{"formula": "C15 LaNi2", "sg": "Fd-3m", "xc": "DFT (r2SCAN)", "strongest Raman line [cm-1]": 129}
{"formula": "monoclinic InGa2AlO6", "sg": "C2/c", "xc": "DFT (r2SCAN)", "strongest Raman line [cm-1]": 622, "strongest Raman line percent of area": 21, "strongest Raman line efficiency [×10⁻⁹ per cm per sr]": 39, "total Raman efficiency [×10⁻⁹ per cm per sr]": 190, "mean electronic permittivity": 3.65}
{"formula": "trigonal Ba3Mg2Cu2Sb4", "sg": "P-3m1", "xc": "r²SCAN+rVV10 and r²SCAN", "strongest Raman line [cm-1]": 69, "strongest Raman line percent of area": 22, "strongest Raman line efficiency [×10⁻⁹ per cm per sr]": 650, "total Raman efficiency [×10⁻⁹ per cm per sr]": 3000, "mean electronic permittivity": 10.97}
{"formula": "α-quartz GeO2", "expt.": "GeO2 (P42/mnm): electronic permittivity = 4.1 (in the basal plane)", "xc": "DFT (r2SCAN)", "strongest Raman line [cm-1]": 440, "strongest Raman line percent of area": 72, "strongest Raman line efficiency [×10⁻⁹ per cm per sr]": 280, "total Raman efficiency [×10⁻⁹ per cm per sr]": 390, "mean electronic permittivity": 2.95}
{"formula": "hexagonal LaPd2Al3", "sg": "P6/mmm", "xc": "DFT (r2SCAN)", "strongest Raman line [cm-1]": 117}
{"formula": "monoclinic ordered Mg0.5Hg0.5Se", "sg": "Cm", "xc": "r²SCAN+rVV10 and r²SCAN", "strongest Raman line [cm-1]": 55, "strongest Raman line percent of area": 55, "strongest Raman line efficiency [×10⁻⁹ per cm per sr]": 1300, "total Raman efficiency [×10⁻⁹ per cm per sr]": 2300, "mean electronic permittivity": 6.66}
{"formula": "orthorhombic BaAg2ZrS4", "sg": "I222", "xc": "r²SCAN+rVV10 and r²SCAN", "strongest Raman line [cm-1]": 354, "strongest Raman line percent of area": 37, "strongest Raman line efficiency [×10⁻⁹ per cm per sr]": 3300, "total Raman efficiency [×10⁻⁹ per cm per sr]": 8900, "mean electronic permittivity": 6.52}
{"formula": "orthorhombic Ag2SiSe3", "sg": "Cmc21", "xc": "r²SCAN+rVV10 and r²SCAN", "strongest Raman line [cm-1]": 204, "strongest Raman line percent of area": 35, "strongest Raman line efficiency [×10⁻⁹ per cm per sr]": 3600, "total Raman efficiency [×10⁻⁹ per cm per sr]": 10000, "mean electronic permittivity": 7.59}
{"formula": "LaV3O9", "sg": "P21/m", "xc": "DFT (r2SCAN)", "strongest Raman line [cm-1]": 994, "strongest Raman line percent of area": 22, "strongest Raman line efficiency [×10⁻⁹ per cm per sr]": 550, "total Raman efficiency [×10⁻⁹ per cm per sr]": 2500, "mean electronic permittivity": 4.30}
{"formula": "rhombohedral Sr3Y(BO3)3", "sg": "R-3", "xc": "DFT (r2SCAN)", "strongest Raman line [cm-1]": 322, "strongest Raman line percent of area": 16, "strongest Raman line efficiency [×10⁻⁹ per cm per sr]": 18, "total Raman efficiency [×10⁻⁹ per cm per sr]": 120, "mean electronic permittivity": 3.03}
{"formula": "hexagonal ordered In0.25Al0.75Te", "sg": "P63mc", "xc": "r²SCAN+rVV10 and r²SCAN", "strongest Raman line [cm-1]": 99, "strongest Raman line percent of area": 82, "strongest Raman line efficiency [×10⁻⁹ per cm per sr]": 6100, "total Raman efficiency [×10⁻⁹ per cm per sr]": 7500, "mean electronic permittivity": 7.39}
{"formula": "triclinic BaGa2SiSe6", "sg": "P1", "xc": "r²SCAN+rVV10 and r²SCAN", "strongest Raman line [cm-1]": 190, "strongest Raman line percent of area": 36, "strongest Raman line efficiency [×10⁻⁹ per cm per sr]": 2200, "total Raman efficiency [×10⁻⁹ per cm per sr]": 6200, "mean electronic permittivity": 6.23}